Simulation summary

* hcp aluminum: DFT (LDA) density of states within about 0.2 eV of the Fermi energy 0.406 states/eV per atom, average Fermi velocity 15.11 10⁵ m/s
* Y2BiO2 (space group I4/mmm), +4.5% uniaxial strain along [100], other dimensions held: HISS density of states within about 0.2 eV of the Fermi energy 0.108 states/eV per atom, stress along the uniaxial loading direction (positive for tension) 6.016 GPa
* ordered ScSbS1.5Te1.5 (space group R-3m, no. 166): rVV10 density of states within about 0.2 eV of the Fermi energy 0.459 states/eV per atom
* Cu2Si (space group Fm-3m, no. 225): DFT (LDA) density of states within about 0.2 eV of the Fermi energy 0.355 states/eV per atom, average Fermi velocity 10.88 10⁵ m/s
* MnPtNi4 (space group Cmmm, no. 65), -0.75% uniaxial strain along [100]: DFT-r2SCAN density of states within about 0.2 eV of the Fermi energy 0.716 states/eV per atom, degree of spin polarisation around EF -49.73 %, largest on-site spin moment 3.789 μB, energy relative to the unstrained structure 0.345 meV/atom, stress along the uniaxial loading direction (positive for tension) -1.216 GPa
* RhNiAg4 (space group Pmmm, no. 47), on the lattice of RhPdAg4: BLYP density of states within about 0.2 eV of the Fermi energy 0.797 states/eV per atom, largest on-site spin moment 0.505 μB
* W2RhAl (space group I4/mmm), on the lattice of W2RhCo: DFT-r2SCAN density of states within about 0.2 eV of the Fermi energy 0.654 states/eV per atom, average Fermi velocity 4.336 10⁵ m/s, directionally averaged bare plasma frequency 5.341 eV, free-carrier plasma energy in the ab plane 5.944 eV, bare c-axis plasma frequency ωp,c 3.860 eV, bulk resistivity × MFP, directional mean 9.001 10⁻¹⁶ Ω m²
* NbTiC (space group Pmmn): DFT-r2SCAN density of states within about 0.2 eV of the Fermi energy 0.575 states/eV per atom, directionally averaged bare plasma frequency 4.250 eV, bulk resistivity × MFP, directional mean 11.28 10⁻¹⁶ Ω m²
* Rh5Cd (space group P4/mmm), +2.4% uniaxial strain along [110], other dimensions held: TASK density of states within about 0.2 eV of the Fermi energy 1.287 states/eV per atom
* CaCdLaAg (space group P4mm, no. 99): WC density of states within about 0.2 eV of the Fermi energy 0.807 states/eV per atom, average Fermi velocity 3.540 10⁵ m/s
* Pd2Tl3 (space group P-3m1, no. 164), -2.4% biaxial strain in the (10-10) plane: optB88-vdW density of states within about 0.2 eV of the Fermi energy 0.301 states/eV per atom
* V5Mo (space group P-3m1), +2.4% biaxial strain in the (0001) plane: HISS (remark: doubtful: it relaxed to a cell whose proportions differ from the given one's by over 8%) density of states within about 0.2 eV of the Fermi energy 0.866 states/eV per atom, energy relative to the unstrained structure 7.493 meV/atom, half-trace of the in-plane stress tensor (compression negative) 4.635 GPa
* BaAg2Pb2 (space group I4/mmm, no. 139): DFT-PBEsol density of states within about 0.2 eV of the Fermi energy 0.376 states/eV per atom
* CrSi2-type tantalum digermanide: r²SCAN+SOC density of states within about 0.2 eV of the Fermi energy 0.345 states/eV per atom
* B19 TiPd, +1.2% biaxial strain in the (100) plane: BEEF-vdW density of states within about 0.2 eV of the Fermi energy 1.350 states/eV per atom, average Fermi velocity 2.633 10⁵ m/s, energy relative to the unstrained structure 2.753 meV/atom, half-trace of the in-plane stress tensor (compression negative) 2.540 GPa
* AlB2-type chromium diboride, +1.5% shear strain between [1-100] and [11-20]: DFT (LDA) density of states within about 0.2 eV of the Fermi energy 0.833 states/eV per atom, average Fermi velocity 2.940 10⁵ m/s, largest on-site spin moment 0.000 μB, energy relative to the unstrained structure 1.044 meV/atom, shear stress 3.061 GPa, degree of spin polarisation around EF 48.81 %; vs measured: CrB2 (P6/mmm): ordered moment 0.5 μB (for Cr, in a cycloidal order, by neutron scattering, on a very thin sample)
* YRhInAl4 (space group P4/mmm, no. 123): AM05 density of states within about 0.2 eV of the Fermi energy 0.259 states/eV per atom
* Sc6Sn2N (space group Fm-3m, no. 225): mBEEF density of states within about 0.2 eV of the Fermi energy 1.082 states/eV per atom
* SrRuP (space group P4/nmm, no. 129), -1.6% biaxial strain in the (001) plane: DFT-r2SCAN density of states within about 0.2 eV of the Fermi energy 0.495 states/eV per atom, energy relative to the unstrained structure 6.943 meV/atom, half-trace of the in-plane stress tensor (compression negative) -2.944 GPa
* Ti2VSi3 (space group Amm2, no. 38), at 12 GPa: HISS density of states within about 0.2 eV of the Fermi energy 0.250 states/eV per atom
* Fe2Co (space group I4/mmm, no. 139), at 16 GPa: AM05 density of states within about 0.2 eV of the Fermi energy 0.662 states/eV per atom, average Fermi velocity 4.061 10⁵ m/s, degree of spin polarisation around EF -29.84 %, largest on-site spin moment 2.471 μB
* Cd3PbSe4 (space group Pmmm, no. 47): MS-PBEl density of states within about 0.2 eV of the Fermi energy 0.110 states/eV per atom
* ordered W0.625Mo0.375 (space group P4/mmm, no. 123): r²SCAN+SOC density of states within about 0.2 eV of the Fermi energy 0.446 states/eV per atom
* Heusler TiRu2Al: r²SCAN+SOC density of states within about 0.2 eV of the Fermi energy 0.872 states/eV per atom, average Fermi velocity 3.388 10⁵ m/s
* TiIr2Ga (space group Fm-3m, no. 225), on the lattice of MnIr2Ga: DFT-HSE06 density of states within about 0.2 eV of the Fermi energy 0.846 states/eV per atom, average Fermi velocity 2.545 10⁵ m/s
* BaZn2GeAs (space group I4mm, no. 107): vdW-DF3-opt2 density of states within about 0.2 eV of the Fermi energy 0.373 states/eV per atom
* AgCdBi (space group C2/m, no. 12), on the lattice of AgZnBi: r²SCAN+SOC density of states within about 0.2 eV of the Fermi energy 0.305 states/eV per atom
* TiV3 (space group P4/mmm, no. 123): DFT (LDA) density of states within about 0.2 eV of the Fermi energy 1.886 states/eV per atom, average Fermi velocity 3.228 10⁵ m/s
* Hf4Al2CN (space group P-3m1): DFT-PBEsol density of states within about 0.2 eV of the Fermi energy 0.363 states/eV per atom, VRH shear modulus G 110.6 GPa, modulus of elasticity (Hill average) 267.5 GPa, single-crystal elastic constant C11 299.9 GPa, single-crystal elastic constant C12 67.89 GPa, single-crystal elastic constant C13 96.98 GPa
* hcp titanium, +3% shear strain between [11-20] and [1-100]: DFT-r2SCAN density of states within about 0.2 eV of the Fermi energy 0.968 states/eV per atom, average Fermi velocity 3.049 10⁵ m/s, energy relative to the unstrained structure 2.717 meV/atom, shear stress 1.559 GPa
* LaNi4Zn2 (space group I4/mmm, no. 139): rMS-RPBEl density of states within about 0.2 eV of the Fermi energy 0.728 states/eV per atom
* Y3Ge2 (space group R-3m, no. 166): rVV10 density of states within about 0.2 eV of the Fermi energy 1.274 states/eV per atom, single-crystal elastic constant C11 42.09 GPa, single-crystal elastic constant C12 30.13 GPa, single-crystal elastic constant C13 34.91 GPa, single-crystal elastic constant C33 60.02 GPa, single-crystal elastic constant C44 5.16 GPa